{"formula": "CdPbO₂ (cadmium lead oxide)", "case": "2D sheet, both in-plane lattice constants changed by +1%", "xc": "HSE03", "calculated electronic band gap [eV]": 2.30}
{"formula": "β-CdH₂O₂", "case": "uniaxially strained by +4.5% along [112̄0], zero transverse strain", "xc": "HSE06@PBE", "calculated electronic band gap [eV]": 3.16, "experimental value": "CdH2O2 (P-3m1): band gap = 4.45 eV (nanostructure, 40 nm, optical absorption)"}
{"formula": "ordered Cs₀.₅K₀.₅Cr₂As₂", "sg": "#12", "case": "P = 1 GPa", "xc": "PBE", "calculated electronic band gap [eV]": 0.00}
{"formula": "calcite-type GaBO₃", "xc": "r2SCAN+rVV10", "calculated electronic band gap [eV]": 5.10}
{"formula": "SrPbSbI", "sg": "R3m", "xc": "r2SCANh", "calculated electronic band gap [eV]": 1.83}
{"formula": "intermetallic Li₉Pb₄", "sg": "#194", "xc": "PBE", "calculated electronic band gap [eV]": 0.00}
{"formula": "In2PI", "sg": "P-6m2", "case": "at 2 GPa", "xc": "revPBE", "remark": "doubtful: the gap is so narrow that the bands may be crossed or inverted", "calculated electronic band gap [eV]": 0.06}
{"formula": "ordered SnGe₀.₅Si₁.₅N₄", "sg": "#5", "case": "(001) in-plane biaxial strain of -0.8%", "xc": "PBEsol+D3", "calculated electronic band gap [eV]": 1.75}